{"compound": "Ni9AlSn2", "space_group": "P4/mmm, No. 123", "method": "DFT-PBEsol", "cell volume per atom [Å³/atom]": 11.9}
{"compound": "CuAu-type NbIr", "system": "-0.8% biaxial strain in the (100) plane", "method": "DFT-PBEsol", "cell volume per atom [Å³/atom]": 15.4, "measured": "unstrained NbIr (P4/mmm): volume = 15.65 Å³/atom (diffraction)"}
{"compound": "Ba4MgO5", "space_group": "I4/m, No. 87", "method": "rSCAN", "cell volume per atom [Å³/atom]": 18.7}
{"compound": "C7H9NO2S", "space_group": "P1", "method": "PET-OMAD-S+D3(BJ) (machine-learned potential)", "cell volume per atom [Å³/atom]": 9.2, "measured": "volume = 10.14 Å³/atom (295 K, diffraction)"}
{"compound": "HfZr3Mo2Si4", "space_group": "Amm2, No. 38", "system": "-1% biaxial strain in the (001) plane", "method": "PET-OMAD-S (machine-learned potential)", "cell volume per atom [Å³/atom]": 16.4}
{"compound": "Li2CdSiSe2Te2", "space_group": "Fmm2", "method": "r2SCAN50", "cell volume per atom [Å³/atom]": 26.4}
{"compound": "Sc3Rh2Pt", "space_group": "P4/mmm, No. 123", "system": "-2% biaxial strain in the (001) plane", "method": "r2SCAN+SOC", "remark": "doubtful: the k-mesh, or the interpolation on it, may be too coarse", "cell volume per atom [Å³/atom]": 16.6}
{"compound": "Mn4Ni5", "space_group": "I4/mmm, No. 139", "system": "-3% biaxial strain in the (001) plane", "method": "DFT-r2SCAN", "remark": "not the ground state; doubtful", "cell volume per atom [Å³/atom]": 11.9}
{"compound": "Y2CuZn4Ga3", "space_group": "P-4m2, No. 115", "system": "+2% biaxial strain in the (100) plane", "method": "DFT-PBEsol", "cell volume per atom [Å³/atom]": 17.6}
{"compound": "V2Ni3Pd3", "space_group": "Fmmm, No. 69", "method": "DFT-r2SCAN", "cell volume per atom [Å³/atom]": 12.9}
{"compound": "Mg6CdAl", "space_group": "P4/mmm, No. 123", "method": "DFT-r2SCAN", "cell volume per atom [Å³/atom]": 21.0}
{"compound": "PtSSe", "space_group": "P63mc, No. 186", "method": "r2SCAN+rVV10", "cell volume per atom [Å³/atom]": 20.6}
{"compound": "Mn2FeSi", "space_group": "F-43m", "method": "SevenNet-l3i5 (machine-learned potential)", "cell volume per atom [Å³/atom]": 11.1}
{"compound": "SnTe3", "space_group": "P4/nmm, No. 129", "system": "started as P21/m", "method": "rVV10", "cell volume per atom [Å³/atom]": 33.7}
{"compound": "Fe2P", "space_group": "I4/mcm, No. 140", "method": "DFT-PBEsol", "cell volume per atom [Å³/atom]": 10.8, "measured": "Fe2P (P-62m): volume = 11.46 Å³/atom (diffraction)"}
{"compound": "C18H12N2S2", "space_group": "P-1, No. 2", "method": "r2SCAN+D3(BJ)", "cell volume per atom [Å³/atom]": 10.4}